Calculated properties

- L12 Pt3Ag in Pm-3m, +1.6% (001) biaxial strain: PBEsol cell volume per atom 15.4 Å^3/atom [measured: unstrained Pt3Ag (Pm-3m): volume 14.83 Å³/atom (diffraction)]